Computed values

According to r²SCAN+rVV10, chromium disilicide [Fddd, No. 70] has an average volume per atom of 11.5 A^3/atom. As measured, CrSi2 (P6422) has a volume of 12.02 Å³/atom (diffraction).
According to r2SCAN, Li3Te2 [P-3m1] has an average volume per atom of 23.7 A^3/atom.